Simulation summary

3R-CaGe₂ (space group #166) by PET-OMAD-S (machine-learned potential) -> second-order elastic constant C44 40.80 GPa, Poisson's ratio (Voigt–Reuss–Hill average) 0.203, isotropic aggregate VP 4.867 km/s, vt (polycrystal) 2.971 km/s, Debye temperature (elastic) 341.7 K
MgZnO₂ (space group #166), +1.6% uniaxial strain along [1-100] by rigid-ion Morse (force field) -> lowest zone-center optical phonon frequency (negative if imaginary) 182.4 cm-1
ScInN₂ (space group #156) by PET-OMat-S+D3(BJ) (machine-learned potential) -> volume 14.9 Å³ per atom
K₂O₆BrCl (space group #160) by SevenNet-0 (machine-learned potential) -> ΔHf -0.74 eV atom⁻¹
LaB₆ (space group #221), +2% uniaxial strain along [001] by DFT-PBEsol -> volume 10.2 Å³ per atom [experiment: unstrained LaB6 (Pm-3m): volume 10.26 Å³/atom (diffraction)]
hexagonal close-packed Lu by PET-MAD-S 1.6 (machine-learned potential) -> bulk elastic modulus 42 GPa [experiment: bulk modulus 47.6 GPa (hcp)]
KRh2P2 (space group I4/mmm) by DFT-PBEsol (remark: without LO-TO splitting) -> maximum zone-center phonon frequency (no LO-TO splitting) 391 cm-1
BeWO₄ (space group #216) by DFT (LDA) -> computed minimum vertical band gap 5.178 eV
RhPt (space group #123) by DFT-PBEsol -> density of electronic states g(E) within roughly 0.4 eV on either side of the Fermi level 1.559 states/eV per atom, VRH shear modulus G 125.8 GPa, VRH-averaged elastic modulus E 330.2 GPa, Γ-point frequency of the computational cell's topmost phonon branch 225.0 cm-1, mixing energy relative to Pt and Rh in the Fm-3m structure -14.96 meV atom⁻¹, Poisson's ratio (Voigt–Reuss–Hill average) 0.313
antifluorite Li₂Te, +2.4% uniaxial strain along [111] by DFT-PBEsol -> lowest zone-center optical phonon frequency (negative if imaginary) 238.3 cm-1, lattice thermal conductivity (κxx + κyy + κzz)/3 at room temperature 7.063 W m⁻¹ K⁻¹, lattice thermal conductivity κ⊥ (normal to c) at room temperature 7.075 W m⁻¹ K⁻¹, c-axis κ_lat at room temperature 7.040 W m⁻¹ K⁻¹, average lattice thermal conductivity of the isotopically pure crystal at room temperature 7.540 W m⁻¹ K⁻¹
TiSiC2 (space group P3m1), -1% uniaxial strain along [1-100] by DFT-PBEsol -> volume 11.4 Å³ per atom
KAuF₆ (space group #166) by HSE06@PBE -> computed energy gap 4.42 eV